Simulation summary

[HSE06 hybrid DFT] MgCu2GeSe4 (I-42m): computed bandgap energy = 1.22 eV
[r2SCAN+U] CrAuO2 (R-3m): computed bandgap energy = 1.46 eV
[HSE06 with spin-orbit coupling] SnGe9Si6 (F-43m): computed bandgap energy = 0.76 eV
[HSE06 hybrid DFT] GaFeCa2O5 (Pnma): computed bandgap energy = 3.28 eV
[G0W0 with spin-orbit coupling] CaBaH4 (Pnma): computed bandgap energy = 3.41 eV
[HSE06 hybrid DFT] Bi2YO4Cl (P4/mmm): computed bandgap energy = 2.43 eV; vs observed: band gap = 2.5 eV (powder, diffuse reflectance)
[HSE06 hybrid DFT] SrTl2Te2 (P4/nmm): computed bandgap energy = 0.38 eV
[HSE06 hybrid DFT] sodium metabismuthate (P-31c): computed bandgap energy = 2.68 eV; vs observed: NaBiO3 (R-3): optical gap = 2.6 eV (at an unstated temperature)
[HSE06 hybrid DFT] Hf12Li24AsN23 (P31m): computed bandgap energy = 2.44 eV
[DD-r2SCANH with spin-orbit coupling] ZrSr2SiO6 (Fm-3m): computed bandgap energy = 6.55 eV
[HSE06 hybrid DFT] calcium indium oxide (Fd-3m): computed bandgap energy = 3.57 eV; vs observed: CaIn2O4 (orthorhombic, Pnma): band gap = 3.88 eV (powder, diffuse reflectance)
[HSE06 hybrid DFT] MoO2 (I4/m): computed bandgap energy = 1.37 eV
[r2SCANh] In6Bi6Ba14KIO42 (R-3): computed bandgap energy = 1.94 eV
[G0W0 with spin-orbit coupling] As7Cl3 (P-3): computed bandgap energy = 1.46 eV
[r2SCAN+rVV10] BaLa3Sb2 (P4/nmm): computed bandgap energy = 0.00 eV
[r2SCAN meta-GGA] TlSc8Se3S9 (P-3m1): computed bandgap energy = 0.00 eV